CoRu2 (space group P-3m1, #164) was studied in vdW-DF-cx, where its density of states within about 0.2 eV of the Fermi level equals 1.462 states/eV per atom, its mean Fermi velocity equals 3.773 10⁵ m/s, its spin polarisation near the Fermi level equals -2.78 % and its largest spin moment on one atom equals 1.041 μB. Within GGA-PBE, Y3In4N7 (space group C2/m) (on the lattice of Y3Sc4N7) is found to have a mean electron effective mass of 0.19 m_e. Within optB88-vdW, a sheet of GeSb2SeTe3 (+1% biaxial strain in its plane) (remark: without LO-TO splitting) is found to have a highest zone-center phonon frequency of 170 cm-1. Within revPBE, NiPd (space group P-3m1, #164) (-2% equibiaxial strain in (0001)) is found to have a net magnetic moment of 0.48 μB/atom. Na2Li2TeSe (space group R3m) was studied in SevenNet-0 (machine-learned potential), where its formation energy equals -1.02 eV/atom. Within GGA-PBE, NiAs-type MnSb (space group P63/mmc) is found to have a density of states within about 0.2 eV of the Fermi level of 0.612 states/eV per atom, a spin polarisation near the Fermi level of -7.95 % and a largest spin moment on one atom of 3.125 μB. Measurements on it find an ordered moment of 3.3 μB (powder, for Mn, 293 K, form factor extrapolated to H = 0, neutron diffraction). Within HSE, HfSiO4 (space group C2/m) is found to have a computed smallest direct gap of 5.931 eV. BAl3As4 (space group Amm2, #38) (+1.5% equibiaxial strain in (100)) was studied in PET-OMat-S+D3(BJ) (machine-learned potential), where its volume equals 20.9 Å³/atom. Within GGA-PBEsol, Ga3PAs2 (space group I-4m2, #119) is found to have a hole mass (harmonic mean over directions) of 0.120 m_e. Al4W9Ti3 (space group C2, #5) (+1.6% equibiaxial strain in (001)) was studied in GGA-PBE, where its density of states within about 0.4 eV of the Fermi level equals 0.732 states/eV per atom, its energy relative to the unstrained cell equals 10.82 meV/atom and its mean in-plane stress, positive in tension equals 6.919 GPa. Within r²SCAN, Zn3HgS4 (space group P3m1, #156) (applied [1-100]–[11-20] shear of +1.12%) is found to have a mean electron effective mass of 0.17 m_e. GaBNAs (space group P-6m2, #187) was studied in r²SCAN+D3(BJ), where its density equals 4.019 g/cm³, its mean distance to the nearest neighbour equals 1.886 Å, its lattice constant a equals 3.267 Å, its lattice constant c equals 7.574 Å and its mean distance from the As site to its 3 nearest neighbours equals 1.886 Å. Within GGA-PBEsol, bismuth ferrite (space group R3c, #161) (remark: not the ground state) is found to have a volume of 11.5 Å³/atom. In the lab, it shows a volume of 12.40 Å³/atom (10 K, diffraction). Within optB86b-vdW, B6N5Sb (space group R32) is found to have a mean electron effective mass of 0.75 m_e. Within LDA, cubic gallium arsenide is found to have a volume of 22.1 Å³/atom. Experimentally, it has a volume of 22.59 Å³/atom (diffraction). Within GGA-PBEsol, SnSi3C2Ge2 (space group Pmm2, #25) (+2.4% equibiaxial strain in (100)) is found to have a density of states within about 0.2 eV of the Fermi level of 0.232 states/eV per atom, an energy relative to the unstrained cell of 11.36 meV/atom and a mean in-plane stress, positive in tension of 4.538 GPa.